crystal & space group & case & functional & remark & volume [Å³ per atom] & expt. \\
\hline
Y$_4$P$_3$Se & I4/mmm & - & GAM & - & 23.1 & - \\
Nb$_2$InC & R-3m & - & TM & - & 15.7 & - \\
Al$_5$InAs$_6$ & P-31m & -1% uniaxial strain parallel to [1-100] & BEEF-vdW & - & 19.6 & - \\
LiBa$_2$CuO$_4$ & P4/mmm & - & optB88-vdW & - & 15.6 & - \\
CaVO3 & R-3c & - & PBEsol & - & 10.5 & - \\
RuAlO$_4$ & P2$_1$/c & - & LDA & doubtful & 9.5 & - \\
Pd$_3$Ge & Pm-3m & - & r2SCAN & - & 14.8 & - \\
TlGa$_3$Al$_2$N$_6$ & P3m1 & - & SevenNet-0 (machine-learned potential) & - & 12.3 & - \\
Ta$_2$AuZn & P4/mmm & - & HSEsol & - & 16.2 & - \\
Ni6Ge2Si & P-6 & - & HSEsol & doubtful: it relaxed to a cell whose proportions differ from the given one's by over 8% & 11.1 & - \\
ZrTe & P-6m2 & +2.4% equibiaxial strain in (10-10) & r2SCAN & - & 24.9 & unstrained ZrTe (P-6m2): volume = 23.68 Å³/atom (diffraction) \\
Ga$_3$AlPAs$_3$ & P3m1 & -1% equibiaxial strain in (0001) & AM05 & - & 21.8 & - \\